Calculations on TiFe<sub>3</sub>Sm<sub>4</sub>O<sub>12</sub> (P-1) with r²SCAN+U (remark: 4f levels left out) yield a calculated direct band gap of 1.21 eV. Calculations on CeRuAg2 (P4/nmm) with GGA-PBE yield a heat of formation of -0.09 eV atom⁻¹. Calculations on manganese aluminum oxide spinel (Fd-3m) with r²SCAN+U+rVV10 yield an average volume per atom of 9.8 Å^3/atom. Calculations on Rh<sub>4</sub>B<sub>3</sub> (Pnma) with r²SCAN yield a density ρ of 10.02 g/cc, a decomposition energy ΔE<sub>d</sub> (compound minus competing phases) of 153 meV atom⁻¹, a cohesive energy (E<sub>coh</sub>) of 6.01 eV atom⁻¹ and a total density of states (TDOS) at E<sub>F</sub> of 0.60 per eV per atom. With r²SCAN, we obtain for Cd<sub>2</sub>PdRhH (P4/mmm) a heat of formation of -0.22 eV atom⁻¹. With GGA-PBEsol, we obtain for Cu<sub>4</sub>AsTe<sub>3</sub> (Cmm2) a magnetization M of 0.00 Bohr magnetons per atom. With r²SCAN, we obtain for KTlCr2Se4 (P2/m) a density ρ of 5.85 g/cc, a decomposition energy ΔE<sub>d</sub> (compound minus competing phases) of -2 meV atom⁻¹ and a cohesive energy (E<sub>coh</sub>) of 3.43 eV atom⁻¹. Calculations on Mo<sub>4</sub>K<sub>2</sub>O<sub>11</sub> (Cc) with r²SCAN+U yield a heat of formation of -2.01 eV atom⁻¹. With r²SCAN, we obtain for CrNa<sub>4</sub>SeCl<sub>3</sub> (P4/nmm) a largest atomic magnetic moment of 3.70 μ_B, a μ_0M_s of 0.00 T and an energy gain of the FM state over the most stable alternative spin configuration of -617 meV per magnetic atom. With r²SCAN, we obtain for Tl2W6Te3S3 (P-62m) a magnetization M of 0.00 Bohr magnetons per atom. Calculations on K2OsTaO6 (Imma) with a study of an altermagnet's splitting in HSE06 (with r²SCAN+rVV10's k-mesh correction) yield an average altermagnetic spin splitting (HSE06) of 0.043 eV. With r²SCAN, we obtain for Y2CBr (I41/amd) a magnetization M of 0.00 Bohr magnetons per atom. Calculations on RhCr<sub>2</sub>O<sub>4</sub> (Fd-3m) with r²SCAN yield a magnetization M of 0.43 Bohr magnetons per atom. Calculations on InNaSe<sub>2</sub> (I4/mcm) with HSEsol yield an average volume per atom of 24.6 Å^3/atom. Experimentally, InNaSe2 (R-3m) has a volume of 23.79 Å³/atom (diffraction). Calculations on Ca<sub>2</sub>PN<sub>3</sub> (Cmce) with HSE06 yield a calculated bandgap of 3.90 eV. With r²SCAN+rVV10, we obtain for SrCrHO2 (P42/mmc) a density ρ of 5.15 g/cc, a decomposition energy ΔE<sub>d</sub> (compound minus competing phases) of 35 meV atom⁻¹ and a cohesive energy (E<sub>coh</sub>) of 4.90 eV atom⁻¹. Calculations on anti-K2NiF4-type Ba<sub>4</sub>As<sub>2</sub>O with HSE06 yield a magnetization M of 0.00 Bohr magnetons per atom. With r²SCAN, we obtain for AuNa<sub>3</sub>O<sub>2</sub> (Ibam) a density ρ of 5.70 g/cc, a decomposition energy ΔE<sub>d</sub> (compound minus competing phases) of -57 meV atom⁻¹ and a cohesive energy (E<sub>coh</sub>) of 3.26 eV atom⁻¹. Calculations on YLi<sub>2</sub>BS<sub>4</sub> (I-42m) with HSE06 yield a calculated bandgap of 2.43 eV. With GGA-PBE, we obtain for Al<sub>2</sub>Ir (P6<sub>4</sub>22) a density ρ of 9.43 g/cc, a decomposition energy ΔE<sub>d</sub> (compound minus competing phases) of 119 meV atom⁻¹, a cohesive energy (E<sub>coh</sub>) of 5.41 eV atom⁻¹ and a total density of states (TDOS) at E<sub>F</sub> of 0.40 per eV per atom. With HSE06, we obtain for Na3IrH4 (I4/mmm) a calculated bandgap of 1.60 eV. With r²SCAN+U+rVV10, we obtain for Fe<sub>3</sub>Tl<sub>4</sub>Cl<sub>12</sub> (I4/mmm) an average volume per atom of 24.8 Å^3/atom. With r²SCAN, we obtain for WCsO<sub>2</sub>N (Pbcm) a modulus of rigidity (G) of 12 GPa and an E-modulus of 29 GPa. Calculations on MnRa<sub>2</sub>O<sub>4</sub> (Imm2) with r²SCAN+rVV10 yield a calculated bandgap of 0.93 eV.